First-principles data

Hf2ZrS6 in Cm, -1% uniaxial strain along [100] / r²SCAN / volume: 22.8 Å³ per atom
tetragonal CaLa2InO in P4/mmm / r²SCAN+D3(BJ)-ATM / volume: 25.0 Å³ per atom
monoclinic ordered AlP0.4As0.6 in C2 / r²SCAN / volume: 21.9 Å³ per atom
triclinic GaCl3 in P-1, at 1.5 GPa / r²SCAN+D3(BJ) (remark: doubtful) / volume: 24.3 Å³ per atom; vs experiment: GaCl3 (C2/m) at ambient pressure: volume = 29.31 Å³/atom (diffraction)
hexagonal BaCu2Si in P63/mmc / HSE06 / volume: 21.7 Å³ per atom
tetragonal Pt5Au in P4/mmm, at 10 GPa / LDA / volume: 14.7 Å³ per atom
hexagonal Ag2Al in P-62m / r²SCAN-L / volume: 16.7 Å³ per atom
tetragonal ordered Sc0.5In0.5N in P4/nmm / LDA / volume: 11.5 Å³ per atom
rhombohedral BeCd3S2Te2 in R3m / PBEsol / volume: 26.2 Å³ per atom
rhombohedral TlGaF6 in R-3 / PBEsol / volume: 13.7 Å³ per atom
monoclinic Na2ScSbS4 in P2/m / PBEsol / volume: 21.1 Å³ per atom
fluorite-type SrCl2 in Fm-3m, -2.4% biaxial strain parallel to (111) / r²SCAN / volume: 28.0 Å³ per atom; vs experiment: unstrained SrCl2 (Fm-3m): volume = 28.23 Å³/atom (diffraction)
In2Ga2Sb3As in P3m1 / HSE06 / volume: 30.5 Å³ per atom
cubic Mg4Zn3CdIn4 in P-43m / PBEsol / volume: 22.1 Å³ per atom
tetragonal La3MgN in P4/mmm / WC / volume: 26.1 Å³ per atom
orthorhombic ZnY3N in Pmmm / HSE06 / volume: 21.9 Å³ per atom